With PBEsol, we obtain for GeSb2Se4 (#166) (-1.5% equibiaxial strain in (0001)) a strain energy of 0.566 meV/atom and a half-trace of the in-plane stress tensor (compression negative) of -0.375 GPa. Calculations on ordered Sn0.375Si0.625 (#15) (keeping the Ge3Si5 lattice) with PBE (remark: doubtful: the gap is so narrow that the bands may be inverted) yield an effective mass of electrons of 0.23 m₀. When Mo (Im-3m) is measured, the volume is 15.57 Å³/atom (diffraction). Calculations on fcc Mo with PET-MAD-S 1.6 (machine-learned potential) yield a mean atomic volume of 16 Å^3/atom. Calculations on KTiH3 (#221) with PET-OMat-S (machine-learned potential) (remark: not the ground state) yield a mean atomic volume of 13 Å^3/atom. With r2SCAN, we obtain for thortveitite-type Y2Si2O7 a calculated minimum direct band gap of 5.390 eV. With r2SCAN, we obtain for YNi2B2C (#139) (external pressure of 6 GPa) a DOS within ~0.2 eV of EF of 0.444 states/eV per atom. With PW91, we obtain for La2WS6 (#148) (external pressure of 1.5 GPa) (remark: doubtful) a DOS within ~0.2 eV of EF of 0.162 states/eV per atom. Calculations on MgZn7O8 (Pm) (-1.6% uniaxial strain along [010]) with PET-OMat-S (machine-learned potential) yield a mean atomic volume of 12 Å^3/atom. With r2SCAN, we obtain for Ba3HfZr2O9 (#123) (remark: doubtful) a directionally averaged hole effective mass (harmonic mean) of 1.799 m₀. As measured, ZnO (P63mc) has a volume of 11.80 Å³/atom (diffraction). Calculations on ZnO (#136) with AM05 yield a mean atomic volume of 12 Å^3/atom. Measurements on unstrained CaPd2As2 (ThCr2Si2-type, collapsed tetragonal, I4/mmm) find a = 4.282, c = 10.088 Å (powder XRD). Calculations on CaPd2As2 (#139) (+2% equibiaxial strain in (001)) with PBEsol yield a cell parameter a of 4.366 Å, a c of 9.920 Å, a theoretical density of 7.073 g/cm3, a mean nearest-neighbour distance of 2.653 Å, a minimum first-shell coordination distance d_min of Ca of 3.304 Å and a distance from calcium to the furthest atom in its first coordination sphere of 3.325 Å. With WC, we obtain for YPtGa3 (#119) a DOS within ~0.2 eV of EF of 0.428 states/eV per atom. With MACE-MPA-0 (machine-learned potential), we obtain for ThZr2O6 (#12) (remark: without LO-TO splitting) a maximum zone-center phonon frequency (no LO-TO splitting) of 667 cm-1. Calculations on Li2Cu2NCl (Immm) (+1% biaxial strain in the (010) plane) with PBEsol (remark: doubtful) yield an effective mass of electrons of 0.66 m₀. Calculations on AgCuCl2 (R3m) with AM05 yield an effective mass of electrons of 0.21 m₀. Calculations on Ta2NbCN2 (#6) with PBE yield a mean atomic volume of 12 Å^3/atom.